Computed values

Formula, Space group, System, Functional, Remark, Result, measured
Fe2CoPd, Cmcm, "(001) surface, 6.1 Å film", PBEsol, -, mean nearest-neighbour distance 2.446 Å; vertical distance between the film's topmost and bottommost nuclei 4.155 Å; smallest interatomic separation 2.337 Å, -
B27 titanium monosilicide, -, "(001)-oriented surface, 10.0 Å film", PBE, -, DOS within ~0.2 eV of E_F 0.871 states/eV per atom, -
Se4 Ta1 W1, C2/m, "two-dimensional structure, 1 layer", r²SCAN+rVV10, -, vacuum work function 5.47 eV, -
C3 Ta2 Ti1, Immm, "(001)-oriented surface, 9.3 Å film", r²SCAN, -, vacuum work function 4.05 eV, -
HfTiO4, P-421m, -, LDA, doubtful: it includes the strain energy of another functional's geometry, E_form -3.58 eV atom⁻¹, "HfTiO4 (orthorhombic alpha-PbO2 type, disordered, Pbcn): formation enthalpy = -2034 kJ/mol (powder, 298 K, oxide-melt solution calorimetry with tabulated oxide enthalpies)"
3R-molybdenum disulphide, -, "two-dimensional structure, 1 layer", rev-vdW-DF2, -, E_vac − E_CBM 4.24 eV, MoS2 (P63/mmc): electron affinity = 4 eV
Co2 Ge1 Si1, P21, "Sb-for-Si substitution (Sb_Si) (next to 7 Co, 5 Ge and 1 Si), 12.5% Sb", r²SCAN+rVV10, -, calculated HOMO-LUMO gap 0.000 eV, -
alpha-copper indium diselenide, -, -, LDA, doubtful: it includes the strain energy of another functional's geometry, E_form -0.36 eV atom⁻¹, formation enthalpy = -200 kJ/mol
bismuth selenochloride, Pnma, "(001)-oriented surface, 15.0 Å film", GLLB-SC, -, calculated bandgap 3.01 eV, -
Al6P2AsSb3, Pmm2, "neutral P vacancy (site 2 of 2), 48-atom cell, from the pure elements", PET-OMat-S (machine-learned potential), -, defect formation energy 3.78 eV, -
Fe2 N3 V1, P3m1, "(11-20)-oriented surface, 4.5 Å film", PBE, doubtful, vacuum work function 4.56 eV, -
Bi2 O6 Pb1 Zr1, R3, "neutral Bi vacancy (V_Bi) (site 2 of 2), 30-atom cell", LDA, -, average outward movement of the atoms coordinating the defect site 0.359 Å; greatest distance moved by any host atom 0.653 Å, -
matlockite-type SrFI, -, "two-dimensional structure, 2 layers", PBE+D3(BJ), -, lowest zone-centre optic mode frequency (negative when imaginary) 16.19 cm⁻¹, -
Ag1 B1 P2 S6, C2, "two-dimensional structure, 1 layer", rVV10, -, E_form -0.14 eV atom⁻¹, -
Ir1 Ni1 Pd2 Si2, P3m1, "(11-20)-oriented surface, 5.9 Å film", PBEsol, -, DOS within ~0.2 eV of E_F 0.504 states/eV per atom, -
Co1 Cu1 Ni1, I4mm, "(100)-oriented surface, 3.7 Å film", r²SCAN, -, DOS within ~0.2 eV of E_F 0.993 states/eV per atom; spin polarization near E_F -67.67 %; max. atomic spin moment m_s 2.035 Bohr magnetons, -
As1 Ga3 P1 Sb1, Imm2, "(100)-oriented surface, 4.0 Å film", HSEsol, -, ionisation energy 5.17 eV, -
hafnium silicate, C2, -, PBE, -, volume per atom 20.3 Å3/atom, HfSiO4 (I41/amd): volume = 10.73 Å³/atom (diffraction)
Cl16 Hf2 Ti1 Zr1, P1, -, PBE+D3(BJ), -, E_form -1.87 eV atom⁻¹, -
L11 CoPt, -, "(11-20)-oriented surface, 9.3 Å film", PBEsol, -, vacuum work function 4.82 eV, -
CoAg, -, "(11-20) film, about 8 Å thick, with Pd for the outermost Ag", RPBE, -, net magnetic moment μ 0.93 Bohr magnetons per atom, -
Li1 S1 Sb1 Se1, Pm, -, HSE06, doubtful: it includes the strain energy of another functional's geometry, energy relative to the composition-weighted average of LiSbS2 and LiSbSe2 in their P21/m forms 7.839 meV/atom, -
HfZrSe4, -, sheet, HSE06, -, E_vac − E_CBM 4.92 eV, -
LiSiNO, Pca21, "(100) surface, 7.9 Å film", r²SCAN, -, surface energy γ 1.75 J m-2, -
delta-titanium nitride, -, "(001)-oriented surface, 12.8 Å film", LDA, doubtful: it includes the strain energy of another functional's geometry, surface energy γ 1.73 J m-2, -
TaWTe4, P-6m2, "Br substituting for Te (next to 3 W), under -3% of biaxial strain in the (0001) plane, 25% Br", rev-vdW-DF2, -, unit-cell edge length a 3.496 Å; c lattice constant 13.93 Å; average bond length at the dopant site (3 nearest neighbors) 2.719 Å; change in average atomic volume -1.952 %, -
cadmium telluride, -, "film, in (110) orientation,, about 12 Å thick, with S for the outermost Te", r²SCAN, -, E_vac − E_CBM 4.46 eV, -
C3 Ta2 Zr1, Immm, "(001)-oriented surface, 9.6 Å film", PBE, -, mean nearest-neighbour distance 2.215 Å; vertical distance between the film's topmost and bottommost nuclei 8.145 Å; smallest interatomic separation 2.126 Å, -
Ge2 Si3, C2/m, "(001)-oriented surface, 5.3 Å film, hydrogen-capped", HSE06@PBE, -, calculated lowest direct bandgap 2.948 eV, -
niobium diselenide, P63/mmc, -, SevenNet-l3i5 (machine-learned potential), doubtful: it includes the strain energy of another functional's geometry, E_form -0.82 eV atom⁻¹, -
Ge1 Ni4 Si2 Sn1 Ti4, Pm, -, PET-OMat-S (machine-learned potential), -, Hill shear modulus 66.79 GPa; modulus of elasticity (Hill average) 174.6 GPa; ω_max(Γ) of the simulation cell 394.7 cm⁻¹; energy relative to the composition-weighted average of Ti2Ni2GeSi and Ti2Ni2SnSi in their Pmn21 forms 10.98 meV/atom, -
Mo1 Nb2 W2, I4/mmm, "Hf-for-Nb substitution (Hf_Nb), 10% Hf", r²SCAN, -, DOS within ~0.4 eV of E_F 0.557 states/eV per atom, -